hexagonal TaMoS4 (P-6m2, hexagonal); rev-vdW-DF2 (remark: without LO-TO splitting); highest zone-center phonon frequency 446 cm-1
Y2RhZn (P4/mmm), -1.5% biaxial strain in the (001) plane; DFT (PBE) (remark: without LO-TO splitting); highest zone-center phonon frequency 174 cm-1
trigonal SnGe6Pb (P3m1, trigonal); PET-OMat-S (machine-learned potential) (remark: without LO-TO splitting); highest zone-center phonon frequency 268 cm-1
tetragonal RhNiAl2 (P4/mmm, tetragonal), +2.4% [001] uniaxial strain; DFT (PBE) (remark: without LO-TO splitting); highest zone-center phonon frequency 368 cm-1
zirconium disulfide, sheet, uniaxial ΔL/L0 = +4.8% along the in-plane direction orthogonal to a shortest lattice vector; GFN1-xTB (tight binding) (remark: without LO-TO splitting); highest zone-center phonon frequency 273 cm-1
Ga2TeSe, sheet, under an in-plane biaxial strain of +3%; DFT (PBEsol) (remark: without LO-TO splitting); highest zone-center phonon frequency 285 cm-1
tetragonal Hf2CN (P4/mmm, tetragonal); DFT (PBEsol) (remark: without LO-TO splitting); highest zone-center phonon frequency 555 cm-1
hexagonal TaVN2 (P-6m2, hexagonal); PET-OMAD-S (machine-learned potential) (remark: without LO-TO splitting); highest zone-center phonon frequency 639 cm-1
In2GaAlS6 (P-6m2), at 1 GPa; DFT (PBEsol) (remark: without LO-TO splitting); highest zone-center phonon frequency 452 cm-1
rock-salt hafnium nitride; DFT (PBEsol) (remark: without LO-TO splitting); highest zone-center phonon frequency 511 cm-1
orthorhombic Na3AlGeSe (Ima2, orthorhombic); SevenNet-0+D3(BJ) (machine-learned potential) (remark: without LO-TO splitting); highest zone-center phonon frequency 352 cm-1
cubic AgGa (Pm-3m, cubic); DFT (PBEsol) (remark: without LO-TO splitting); highest zone-center phonon frequency 123 cm-1
rhombohedral YLuO3 (R-3c, rhombohedral); DFT (PBE) (remark: without LO-TO splitting); highest zone-center phonon frequency 635 cm-1
tetragonal LaYSc2O6 (P4/mmm, tetragonal); r2SCAN meta-GGA (remark: without LO-TO splitting); highest zone-center phonon frequency 804 cm-1
molybdenum diselenide, sheet, -0.5% uniaxial strain along the shortest lattice vector; PET-MAD-S 1.6 (machine-learned potential) (remark: without LO-TO splitting); highest zone-center phonon frequency 352 cm-1
GaAlNSb (P-6m2); PET-OMAD-S (machine-learned potential) (remark: without LO-TO splitting); highest zone-center phonon frequency 445 cm-1
cubic RbAgF3 (Pm-3m, cubic), [111] axis strained by +1%, remaining dimensions unchanged; DFT-LDA (remark: without LO-TO splitting); highest zone-center phonon frequency 467 cm-1; vs lab value: unstrained RbAgF3 (tetragonal distorted perovskite, I4/mcm): highest zone-centre phonon 477 cm⁻¹ (powder, 300 K, Raman)
aluminum nitride, +2.4% [0001] uniaxial strain; DFT (PBEsol) (remark: without LO-TO splitting); highest zone-center phonon frequency 698 cm-1; vs lab value: AlN (F-43m): highest zone-centre phonon 646 cm⁻¹ (film, infrared spectroscopic ellipsometry)
α-bismuth, (0001) in-plane biaxial strain of -1%; r2SCAN meta-GGA (remark: without LO-TO splitting); highest zone-center phonon frequency 117 cm-1; vs lab value: unstrained Bi (rhombohedral (A7), R-3m): highest zone-centre phonon 98 cm⁻¹ (Raman)
trigonal Zn3SeTe2 (P3m1, trigonal); Stillinger-Weber (force field) (remark: without LO-TO splitting); highest zone-center phonon frequency 310 cm-1
tetragonal zirconia, (001) in-plane biaxial strain of -2.4%; CHGNet 0.3.0 (machine-learned potential) (remark: without LO-TO splitting); highest zone-center phonon frequency 610 cm-1; vs lab value: unstrained ZrO2 (tetragonal, P42/nmc): highest zone-centre phonon 648 cm⁻¹ (powder, Raman spectroscopy)
HfGeSi (Fdd2); optB88-vdW (remark: without LO-TO splitting); highest zone-center phonon frequency 317 cm-1
trigonal tellurium, (0001)-plane biaxial strain: -2.25%, cell clamped out of plane; vdW-DF2 (remark: doubtful: it relaxed to a cell whose proportions differ from the given one's by over 8%; without LO-TO splitting); highest zone-center phonon frequency 119 cm-1; vs lab value: unstrained Te (P3221): highest zone-centre phonon 141 cm⁻¹ (Raman at room temperature)
rhombohedral CuAlSSe (R3m, rhombohedral), (11-20) in-plane biaxial strain of -0.75%; PET-MAD-S 1.6 (machine-learned potential) (remark: without LO-TO splitting); highest zone-center phonon frequency 525 cm-1
tetragonal Mg2ZrSnO6 (I4/m, tetragonal); MACE-MPA-0+D3(BJ) (machine-learned potential) (remark: without LO-TO splitting); highest zone-center phonon frequency 885 cm-1
hexagonal GeSi2C3 (P63mc, hexagonal), in the TiSi2C3 lattice; DFT (PBEsol) (remark: without LO-TO splitting); highest zone-center phonon frequency 874 cm-1
rhombohedral Ag2Ge2O3 (R-3m, rhombohedral), at p = 4.5 GPa; DFT (PBEsol) (remark: without LO-TO splitting); highest zone-center phonon frequency 682 cm-1
2H-SiGe, (0001)-plane biaxial strain: +3.6%, cell clamped out of plane; DFT (PBEsol) (remark: without LO-TO splitting); highest zone-center phonon frequency 380 cm-1; vs lab value: Si0.5Ge0.5 (diamond-type random alloy, Fd-3m): highest zone-centre phonon 490 cm⁻¹ (film, 300 K, Raman scattering)
B2 RuHf (Pm-3m); revPBE (remark: without LO-TO splitting); highest zone-center phonon frequency 160 cm-1
InBNP (P3m1); DFT (PBE) (remark: without LO-TO splitting); highest zone-center phonon frequency 906 cm-1
hexagonal WMoSe2Te2 (P-6m2, hexagonal); PET-OMat-S+D3(BJ) (machine-learned potential) (remark: without LO-TO splitting); highest zone-center phonon frequency 336 cm-1
rhombohedral SrZrPd2P2 (R3m, rhombohedral); PET-OMat-S (machine-learned potential) (remark: without LO-TO splitting); highest zone-center phonon frequency 247 cm-1